Computed values

Crystal & Space group & Case & Theory & Remark & Highest spin magnetic moment among all atomic sites [μ_B] & expt. \\
\hline
L12 FePd$_{3}$ & #221 & - & MGGAC & - & 3.528 & ordered moment = 3 μB (for Fe, neutron diffraction) \\
brownmillerite-type dicalcium aluminate & - & point defect Y$_{Ca}$, substituted fraction x = 1/8 & hybrid DFT (HSE06) & doubtful: the result may have an error that comes from the set-up or the analysis & 0.058 & - \\
Hf2 Mo1 O6 & #12 & Hf-site vanadium, x_V = 25% & DFT (r2SCAN) & doubtful & 1.621 & - \\
gadolinium(III) telluride & #62 & - & TASK & - & 6.798 & - \\